When FeMn₂CSn in P4/mmm, No. 123 (uniaxially strained by +3% along [100]) is calculated with CHGNet 0.3.0 (machine-learned potential), the energy difference ΔE with respect to the unstrained lattice is 3.607 meV/atom and the uniaxial stress (+ tensile, − compressive) is 3.003 GPa.

We ran Buckingham (force field) on rutile titanium dioxide in P4₂/mnm, No. 136 (uniaxially strained by -1% along [001]) and found that its lowest q = 0 optical phonon frequency ν_opt (minus sign if imaginary) is 144.6 cm-1.

We ran PBE+D3(BJ) on w-BN in P63mc and found that its direction-averaged optical dielectric constant is 4.601, its long-wavelength index of refraction (isotropic average) is 2.145 and its linear birefringence (e-ray index minus o-ray index) is 0.037. Experimentally, BN (cubic (zincblende), F-43m) has a refractive index of 2.117 (at 589 nm, 300 K). Experimentally, BN (cubic) has an electronic permittivity of 4.5 (polycrystal, 298 K, hot-pressed compact of crystallites, infrared reflectivity oscillator analysis). Experimentally, BN (hexagonal layered (hBN), P63/mmc) has a size of the birefringence of 0.9 (single crystal, at 250 nm, optically negative, imaging spectroscopic ellipsometry).

We ran PBE+D3(BJ) on Ti₄Se₃Te₅ in Pm, No. 6 and found that its formation energy is -0.84 eV atom⁻¹.

We ran DFT-PBEsol on Li2FeO2 in P-3m1 and found that its density of states within about 0.2 eV of the Fermi energy is 0.346 states/eV per atom, its spin polarisation in the vicinity of the Fermi level is -100 % and its highest spin magnetic moment among all atomic sites is 3.532 μ_B.

We ran SevenNet-0 (machine-learned potential) on HfTi₃NbN₅ in R3m, No. 160 (biaxially strained by +0.5% in the (0001) plane) and found that its volume is 10.4 Å³/atom.

When Ru₃Co₆Cu₅ in P3m1, No. 156 (uniaxially strained by -1% along [0001]) is calculated with DFT-PBEsol, the average lateral strain is 0.237 %.

We ran DFT-PBEsol on Cs₂Pb₂F₃Br₃ in Pmm2, No. 25 and found that its volume is 31.3 Å³/atom.